Simulation summary

AlGa6As6Sb in Cm, #8, at 4 gigapascals by DFT (PBE) -> theoretical smallest direct gap 0.645 eV
HfSrTe6, isolated sheet by BLYP (remark: doubtful) -> vacuum work function 5.3 eV
PbSi5Ge6 in P3m1 by PET-MAD-S 1.6 (machine-learned potential) -> frequency of the lowest Γ-point optical mode (negative values denote imaginary frequencies) 29.10 cm-1
Sn2GeSi in P-4m2, #115 by MACE-MPA-0 (machine-learned potential) -> frequency of the lowest Γ-point optical mode (negative values denote imaginary frequencies) 66.59 cm-1
TiSeN2S in I-4m2, #119 by DFT (PBEsol) -> E_f 0.0 eV/atom
mercury monoxide in R3m, #160 by revPBE -> polycrystalline shear modulus in the Voigt-Reuss-Hill approximation 3.94 GPa, VRH-averaged elastic modulus E 11.65 GPa, energy relative to zinc blende 0.00 meV atom⁻¹, speed of sound (shear waves, polycrystal) 0.641 km s⁻¹, elastic Debye temperature θD 82.13 K
Heusler TiCo2Sn in Fm-3m, +1% uniaxial strain along [110] by DFT (PBEsol) -> magnetization M 0.5 μB per atom; vs observed: unstrained TiCo2Sn (Fm-3m): saturation moment per atom = 0.5 μB (low temperature compared to Tc, SQUID magnetometry)
NaBiO2 in C2/c by AM05 (remark: without LO-TO splitting) -> top zone-centre optical mode 368 cm-1
AlGaO3 in Cm, #8, (001)-plane biaxial strain: -2% by SevenNet-0+D3(BJ) (machine-learned potential) -> average volume per atom 10 Å^3/atom
face-centered cubic gold by DFT (PBEsol) -> average DOS within approximately ±0.2 eV of the Fermi level 0.283 states/eV per atom, avg. Fermi velocity vF 13.39 10⁵ m/s, polycrystalline shear modulus in the Voigt-Reuss-Hill approximation 24.73 GPa, VRH-averaged elastic modulus E 70.87 GPa, second-order elastic constant C11 194.4 GPa, second-order elastic constant C12 167.0 GPa; vs observed: shear modulus = 28.5 GPa (polycrystal, hard-drawn), Young's modulus = 81 GPa (hard), C11 = 192.5 GPa (fcc, single crystal, 300 K), C12 = 163 GPa (fcc, 298 K)
Mn3Cu9La2As7 in Pm, #6 by DFT (PBE) -> average volume per atom 16 Å^3/atom; vs observed: Mn3Cu9La2As7 (P-6): volume = 16.37 Å³/atom (173 K, diffraction)
Sn2SSe2Te in P3m1, #156 by rev-vdW-DF2 -> theoretical bandgap 0.0 eV